With BLYP, we obtain for monoclinic Pt2PdNiSi4 [Pm] a volume of 16 Å³/atom.
Calculations on zinc-blende AlP (+0.8% uniaxial strain along [110]) with GFN1-xTB (tight binding) yield a volume of 22 Å³/atom.
Calculations on trigonal CdMn3Te4 [P-3m1] (at 1.5 GPa) with MACE-MPA-0 (machine-learned potential) yield a volume of 25 Å³/atom.
Calculations on orthorhombic ordered GaAs0.75P0.25 [Pmm2] with CHGNet 0.3.0 (machine-learned potential) yield a volume of 23 Å³/atom.
With DFT-LDA, we obtain for hexagonal NbCo [P-6m2] a volume of 14 Å³/atom.
Calculations on trigonal Na2SO [P31m] (+1% biaxial strain in the (0001) plane) with MACE-MPA-0 (machine-learned potential) yield a volume of 18 Å³/atom.
With DFT (PBEsol), we obtain for Nb6Co7 μ phase (+1% biaxial strain in the (0001) plane) a volume of 13 Å³/atom.
Calculations on tetragonal Sr2TiRuO6 [P4/mmm] with DFT-LDA yield a volume of 12 Å³/atom.
Calculations on MgZnSe2 [R3m] (+1% uniaxial strain along [11-20]) with PET-OMat-S+D3(BJ) (machine-learned potential) yield a volume of 24 Å³/atom.
With PET-OMAD-S+D3(BJ) (machine-learned potential), we obtain for monoclinic Ba2LaNbO6 [C2/m] a volume of 16 Å³/atom. Measurements on it find a volume of 16.10 Å³/atom (diffraction).
With DFT (PBEsol), we obtain for monoclinic TiNb7N8 [P2/m] a volume of 10 Å³/atom.
Calculations on InGa2B3As2P4 [P1] with PET-MAD-S 1.6 (machine-learned potential) yield a volume of 17 Å³/atom.
With MACE-MPA-0 (machine-learned potential), we obtain for GaAl2B3N6 [P3m1] a volume of 8 Å³/atom.
Calculations on monoclinic VSn3S6Se2 [P2/m] (+0.8% biaxial strain in the (001) plane) with PBE+D3(BJ) yield a volume of 22 Å³/atom.
Calculations on orthorhombic KFeHf2O6 [Amm2] with DFT (r2SCAN) (remark: not the ground state) yield a volume of 14 Å³/atom.
Calculations on BN [F-43m] with revPBE yield a volume of 6 Å³/atom. As measured, it has a volume of 5.91 Å³/atom (diffraction).